Simulation summary

Formula; Space group; Case; Method; Remark; Result; lab value
zinc-blende BeTe; -; uniaxial strain ε = +1.5% along [001]; PBEsol on HSE06 bands with spin–orbit coupling; -; "spherically averaged electron mobility μn (300 K) 383.3 cm2/V·s; electron mobility parallel to the applied stress at 300 K 526.0 cm2/V·s; mean electron mobility transverse to the applied stress at 300 K 311.9 cm2/V·s; μp at 300 K (isotropic average) 596.3 cm2/V·s; hole mobility parallel to the applied stress at 300 K 543.9 cm2/V·s; μp (⊥ stress, avg., 300 K) 622.5 cm2/V·s"; unstrained BeTe (zincblende, F-43m): hole mobility 20 cm²/(V s) (298 K)
Y2GaAlN4; P3m1; -; PBEsol on HSE06 bands with spin–orbit coupling; -; "spherically averaged electron mobility μn (300 K) 382.3 cm2/V·s; electron mobility perpendicular to the c axis at 300 K 475.5 cm2/V·s; electron mobility μe in the c direction at 300 K 196.1 cm2/V·s"; -
Ga₂N₄SnZn; Pmm2; -; PBEsol on HSE06 bands with spin–orbit coupling; -; "spherically averaged electron mobility μn (300 K) 2156 cm2/V·s; μp at 300 K (isotropic average) 65.48 cm2/V·s"; -
HfSnS4; I-4; -; PBEsol on HSE06 bands with spin–orbit coupling; -; "spherically averaged electron mobility μn (300 K) 45.43 cm2/V·s; electron mobility perpendicular to the c axis at 300 K 42.26 cm2/V·s; electron mobility μe in the c direction at 300 K 51.78 cm2/V·s"; -
3R-MoSe₂; -; (0001) biaxial strain, ε = +2.4%; PBEsol on HSE06 bands with spin–orbit coupling; doubtful; "spherically averaged electron mobility μn (300 K) 183.2 cm2/V·s; mean mobility of electrons parallel to the strained plane at T = 300 K 274.4 cm2/V·s; out-of-plane electron mobility at 300 K under in-plane strain 0.680 cm2/V·s; μp at 300 K (isotropic average) 249.9 cm2/V·s; average μh in the strain plane at 300 K 323.0 cm2/V·s"; MoSe2 (P63/mmc): electron mobility 15 cm²/(V s) (298 K, n-type)
Mg₂N₂Sr; P3̄m1; uniaxial strain ε = -1.5% along [11̄00]; PBEsol on HSE06 bands with spin–orbit coupling; -; "spherically averaged electron mobility μn (300 K) 178.3 cm2/V·s; electron mobility parallel to the applied stress at 300 K 157.7 cm2/V·s; mean electron mobility transverse to the applied stress at 300 K 188.5 cm2/V·s"; -
Al₃GaN₄; P4̄3m; (111) biaxial strain, ε = +0.75%; PBEsol on HSE06 bands with spin–orbit coupling; -; "spherically averaged electron mobility μn (300 K) 455.4 cm2/V·s; mean mobility of electrons parallel to the strained plane at T = 300 K 465.0 cm2/V·s; out-of-plane electron mobility at 300 K under in-plane strain 436.2 cm2/V·s; average μh in the strain plane at 300 K 17.86 cm2/V·s"; Al0.75Ga0.25N (alloy, P63mc): electron mobility 26 cm²/(V s) (film, doped, 5.6e+18 carriers per cm³, 295 K, Hall mobility, Hall effect)
2H-S₂W; P6₃/mmc; [0001], [112̄0] shear strain component = +3.6%; PBEsol on HSE06 bands with spin–orbit coupling; -; "spherically averaged electron mobility μn (300 K) 214.0 cm2/V·s; μp at 300 K (isotropic average) 875.1 cm2/V·s"; -
AlB₂N₂P; I4̄m2; -; PBEsol on HSE06 bands with spin–orbit coupling; -; "spherically averaged electron mobility μn (300 K) 394.2 cm2/V·s; electron mobility perpendicular to the c axis at 300 K 522.0 cm2/V·s; electron mobility μe in the c direction at 300 K 138.6 cm2/V·s; electron mobility parallel to the applied stress at 300 K 138.6 cm2/V·s; mean electron mobility transverse to the applied stress at 300 K 522.0 cm2/V·s; μp at 300 K (isotropic average) 148.8 cm2/V·s"; -
InAlPAs; P3m1; -1.5% uniaxial strain along [1-100]; PBEsol on HSE06 bands with spin–orbit coupling; -; "spherically averaged electron mobility μn (300 K) 371.6 cm2/V·s; mean electron mobility transverse to the applied stress at 300 K 420.9 cm2/V·s; μp at 300 K (isotropic average) 239.4 cm2/V·s; hole mobility parallel to the applied stress at 300 K 460.5 cm2/V·s; μp (⊥ stress, avg., 300 K) 128.8 cm2/V·s"; -
BSi2P; I-42d; -; PBEsol on HSE06 bands with spin–orbit coupling; doubtful; "spherically averaged electron mobility μn (300 K) 902.2 cm2/V·s; electron mobility perpendicular to the c axis at 300 K 1268 cm2/V·s; electron mobility μe in the c direction at 300 K 169.6 cm2/V·s; electron mobility parallel to the applied stress at 300 K 1268 cm2/V·s; mean electron mobility transverse to the applied stress at 300 K 719.0 cm2/V·s; μp at 300 K (isotropic average) 682.7 cm2/V·s"; -
Al₂AsSb; P4̄m2; -; PBEsol on HSE06 bands with spin–orbit coupling; -; "spherically averaged electron mobility μn (300 K) 1568 cm2/V·s; electron mobility perpendicular to the c axis at 300 K 1566 cm2/V·s; electron mobility μe in the c direction at 300 K 1573 cm2/V·s; electron mobility parallel to the applied stress at 300 K 1566 cm2/V·s; mean electron mobility transverse to the applied stress at 300 K 1570 cm2/V·s; μp at 300 K (isotropic average) 541.9 cm2/V·s"; -
AlGa₂NP₂; Imm2; -; PBEsol on HSE06 bands with spin–orbit coupling; -; "spherically averaged electron mobility μn (300 K) 1350 cm2/V·s; mean mobility of electrons parallel to the strained plane at T = 300 K 1166 cm2/V·s; out-of-plane electron mobility at 300 K under in-plane strain 1719 cm2/V·s; μp at 300 K (isotropic average) 178.3 cm2/V·s; average μh in the strain plane at 300 K 221.2 cm2/V·s; μp normal to the strained plane at 300 K 92.36 cm2/V·s"; -
AsB₄P₂Sb; P4̄m2; uniaxial strain ε = -1.5% along [001]; PBEsol on HSE06 bands with spin–orbit coupling; doubtful; "spherically averaged electron mobility μn (300 K) 1516 cm2/V·s; electron mobility parallel to the applied stress at 300 K 249.5 cm2/V·s; mean electron mobility transverse to the applied stress at 300 K 2149 cm2/V·s; μp at 300 K (isotropic average) 4224 cm2/V·s; hole mobility parallel to the applied stress at 300 K 4270 cm2/V·s; μp (⊥ stress, avg., 300 K) 4201 cm2/V·s"; -
InPS4; I-4; -; PBEsol on HSE06 bands with spin–orbit coupling; -; "spherically averaged electron mobility μn (300 K) 58.76 cm2/V·s; electron mobility perpendicular to the c axis at 300 K 63.82 cm2/V·s; electron mobility μe in the c direction at 300 K 48.65 cm2/V·s; electron mobility parallel to the applied stress at 300 K 48.65 cm2/V·s; mean electron mobility transverse to the applied stress at 300 K 63.82 cm2/V·s; μp at 300 K (isotropic average) 19.44 cm2/V·s"; -
Al₂CO; P4̄m2; -; PBEsol on HSE06 bands with spin–orbit coupling; -; "spherically averaged electron mobility μn (300 K) 511.9 cm2/V·s; electron mobility perpendicular to the c axis at 300 K 313.0 cm2/V·s; electron mobility μe in the c direction at 300 K 909.6 cm2/V·s; mean mobility of electrons parallel to the strained plane at T = 300 K 313.0 cm2/V·s; out-of-plane electron mobility at 300 K under in-plane strain 909.6 cm2/V·s; μp at 300 K (isotropic average) 61.64 cm2/V·s"; -
Al₂As₃Ga; I4̄m2; uniaxial strain ε = -2% along [001]; PBEsol on HSE06 bands with spin–orbit coupling; -; "spherically averaged electron mobility μn (300 K) 469.9 cm2/V·s; electron mobility parallel to the applied stress at 300 K 173.6 cm2/V·s; mean electron mobility transverse to the applied stress at 300 K 618.1 cm2/V·s; μp at 300 K (isotropic average) 403.1 cm2/V·s; hole mobility parallel to the applied stress at 300 K 540.5 cm2/V·s; μp (⊥ stress, avg., 300 K) 334.4 cm2/V·s"; -
MgZnS2; P-4m2; -; PBEsol on HSE06 bands with spin–orbit coupling; -; "spherically averaged electron mobility μn (300 K) 305.2 cm2/V·s; electron mobility perpendicular to the c axis at 300 K 307.7 cm2/V·s; electron mobility μe in the c direction at 300 K 300.4 cm2/V·s; μp at 300 K (isotropic average) 19.11 cm2/V·s; in-plane (ab) hole mobility at 300 K 19.48 cm2/V·s; mobility of holes in the c direction at 300 K 18.35 cm2/V·s"; -
AlIn₂N₃; I4̄m2; (001) biaxial strain, ε = +1.5%; PBEsol on HSE06 bands with spin–orbit coupling; -; "spherically averaged electron mobility μn (300 K) 1673 cm2/V·s; mean mobility of electrons parallel to the strained plane at T = 300 K 1782 cm2/V·s; out-of-plane electron mobility at 300 K under in-plane strain 1455 cm2/V·s; μp at 300 K (isotropic average) 78.81 cm2/V·s; average μh in the strain plane at 300 K 81.28 cm2/V·s; μp normal to the strained plane at 300 K 73.87 cm2/V·s"; -
RbRhTe₂; R3̄m; -; PBEsol on HSE06 bands with spin–orbit coupling; -; "spherically averaged electron mobility μn (300 K) 569.3 cm2/V·s; electron mobility perpendicular to the c axis at 300 K 726.5 cm2/V·s; electron mobility μe in the c direction at 300 K 255.0 cm2/V·s; μp at 300 K (isotropic average) 97.08 cm2/V·s; in-plane (ab) hole mobility at 300 K 139.6 cm2/V·s; mobility of holes in the c direction at 300 K 12.14 cm2/V·s"; -
rock-salt AlN; -; -; PBEsol on HSE06 bands with spin–orbit coupling; -; "spherically averaged electron mobility μn (300 K) 797.1 cm2/V·s; electron mobility parallel to the applied stress at 300 K 797.1 cm2/V·s; mean electron mobility transverse to the applied stress at 300 K 797.1 cm2/V·s; μp at 300 K (isotropic average) 70.16 cm2/V·s; hole mobility parallel to the applied stress at 300 K 70.16 cm2/V·s; μp (⊥ stress, avg., 300 K) 70.16 cm2/V·s"; "AlN (P63mc): electron mobility 426 cm²/(V s); AlN (wurtzite, P63mc): hole mobility 14 cm²/(V s) (300 K, intrinsic)"
CdZnSeTe; Pmm2; +1% biaxial strain in the (001) plane; PBEsol on HSE06 bands with spin–orbit coupling; -; "spherically averaged electron mobility μn (300 K) 852.7 cm2/V·s; mean mobility of electrons parallel to the strained plane at T = 300 K 848.2 cm2/V·s; out-of-plane electron mobility at 300 K under in-plane strain 861.6 cm2/V·s; μp at 300 K (isotropic average) 115.3 cm2/V·s; average μh in the strain plane at 300 K 135.3 cm2/V·s; μp normal to the strained plane at 300 K 75.33 cm2/V·s"; -
GaN₂Sc; Pmc2₁; -; PBEsol on HSE06 bands with spin–orbit coupling; -; spherically averaged electron mobility μn (300 K) 305.3 cm2/V·s; -
InN₃Sc₂; Immm; uniaxial strain ε = +1% along [100]; PBEsol on HSE06 bands with spin–orbit coupling; -; "spherically averaged electron mobility μn (300 K) 302.5 cm2/V·s; electron mobility parallel to the applied stress at 300 K 328.0 cm2/V·s; mean electron mobility transverse to the applied stress at 300 K 289.7 cm2/V·s; μp at 300 K (isotropic average) 144.4 cm2/V·s; hole mobility parallel to the applied stress at 300 K 112.7 cm2/V·s; μp (⊥ stress, avg., 300 K) 160.3 cm2/V·s"; -
Al₂SSe; R3m; -; PBEsol on HSE06 bands with spin–orbit coupling; -; "spherically averaged electron mobility μn (300 K) 122.0 cm2/V·s; electron mobility perpendicular to the c axis at 300 K 129.5 cm2/V·s; electron mobility μe in the c direction at 300 K 106.8 cm2/V·s; μp at 300 K (isotropic average) 37.66 cm2/V·s; in-plane (ab) hole mobility at 300 K 6.940 cm2/V·s; mobility of holes in the c direction at 300 K 99.09 cm2/V·s"; -
AsB₂Sb; P4̄m2; -; PBEsol on HSE06 bands with spin–orbit coupling; doubtful; "spherically averaged electron mobility μn (300 K) 592.2 cm2/V·s; electron mobility perpendicular to the c axis at 300 K 627.6 cm2/V·s; mean electron mobility transverse to the applied stress at 300 K 627.6 cm2/V·s; μp at 300 K (isotropic average) 3346 cm2/V·s; in-plane (ab) hole mobility at 300 K 3345 cm2/V·s; mobility of holes in the c direction at 300 K 3347 cm2/V·s"; -
LiMgP; R3̄m; -; PBEsol on HSE06 bands with spin–orbit coupling; -; "spherically averaged electron mobility μn (300 K) 264.6 cm2/V·s; electron mobility perpendicular to the c axis at 300 K 271.1 cm2/V·s; electron mobility μe in the c direction at 300 K 251.8 cm2/V·s; mobility of holes in the c direction at 300 K 91.60 cm2/V·s"; -
Sr3SSe2; P-3m1; -; PBEsol on HSE06 bands with spin–orbit coupling; -; "spherically averaged electron mobility μn (300 K) 50.18 cm2/V·s; electron mobility perpendicular to the c axis at 300 K 50.26 cm2/V·s; electron mobility μe in the c direction at 300 K 50.02 cm2/V·s"; -
zinc-blende InN; -; (001) biaxial strain, ε = -1.6%; PBEsol on HSE06 bands with spin–orbit coupling; -; "spherically averaged electron mobility μn (300 K) 10890 cm2/V·s; mean mobility of electrons parallel to the strained plane at T = 300 K 11550 cm2/V·s; out-of-plane electron mobility at 300 K under in-plane strain 9563 cm2/V·s"; unstrained InN (zincblende, F-43m): electron mobility 220 cm²/(V s) (300 K)
BaPbTe₂; R3̄m; -; PBEsol on HSE06 bands with spin–orbit coupling; -; "spherically averaged electron mobility μn (300 K) 151.5 cm2/V·s; electron mobility perpendicular to the c axis at 300 K 191.6 cm2/V·s; electron mobility μe in the c direction at 300 K 71.24 cm2/V·s; μp at 300 K (isotropic average) 25.35 cm2/V·s; in-plane (ab) hole mobility at 300 K 32.33 cm2/V·s; mobility of holes in the c direction at 300 K 11.38 cm2/V·s"; -
RbAgTe; P-6m2; -; PBEsol on HSE06 bands with spin–orbit coupling; -; "spherically averaged electron mobility μn (300 K) 466.5 cm2/V·s; electron mobility perpendicular to the c axis at 300 K 609.7 cm2/V·s; electron mobility μe in the c direction at 300 K 180.1 cm2/V·s; μp at 300 K (isotropic average) 90.91 cm2/V·s; in-plane (ab) hole mobility at 300 K 130.2 cm2/V·s; mobility of holes in the c direction at 300 K 12.29 cm2/V·s"; -
BSe; R3̄m; -; PBEsol on HSE06 bands with spin–orbit coupling; -; "spherically averaged electron mobility μn (300 K) 467.4 cm2/V·s; electron mobility perpendicular to the c axis at 300 K 510.2 cm2/V·s; in-plane (ab) hole mobility at 300 K 181.6 cm2/V·s"; -